Simulation summary

DFT-LDA predicts that InGaAlAs3 (P3m1) has a computed energy gap of 0.19 eV. GGA-PBEsol gives K2Sn2TeSe5 (P1) (remark: doubtful: it relaxed to a cell whose proportions differ from the given one's by over 8%) a static ε_r of 15.3. GGA-PBEsol predicts that MgTiZnPt (F-43m) has a Poisson's ratio from the Hill-averaged bulk and shear moduli of 0.325, a polycrystalline longitudinal elastic wave velocity v_l of 4.758 km s⁻¹, a polycrystalline transverse sound velocity of 2.422 km s⁻¹ and a Debye temperature (elastic) of 325.5 K. BLYP+D3 predicts that Rb2Cs2OBr2 (I4/mmm) (remark: doubtful: the gap is so narrow that the bands may be inverted) has an effective mass of electrons of 0.35 m_e. PET-OMAD-S (machine-learned potential) gives Ga3B2P3Sb2 (R3m) a cell volume per atom of 19.2 Å³/atom. GGA-PBEsol gives RhNiCuGa (F-43m) a compression modulus of 205 GPa. GGA-PBEsol predicts that In2O3 (Pbcn) (under uniaxial strain of -0.75% in the [010] direction) (remark: without LO-TO splitting) has a highest optical phonon frequency at Γ of 600 cm^-1. In the lab, In2O3 (Ia-3) shows a highest zone-centre phonon of 636 cm⁻¹ (at 10 K, by Raman spectroscopy, on a single crystal). HSE06+D3(BJ) predicts that HfPt2S3Se3 (P3m1) has a cell volume per atom of 19.5 Å³/atom.